Formula & Symmetry & Theory & Result & experimental value \\
\hline
NaAg$_{3}$TiTe$_{4}$ & P$\bar{4}$3m & PBEsol+DMFT & largest long-lived d-shell local moment in the paramagnetic state 0.019 μB; largest instantaneous d-shell magnetic moment 1.549 μB & - \\
Fe$_{3}$S$_{4}$ (iron(II,III) sulfide) & C2/m & DFT (r2SCAN) & volume per atom 14.0 A^3/atom & Fe3S4 (R-3m): volume = 17.13 Å³/atom (diffraction) \\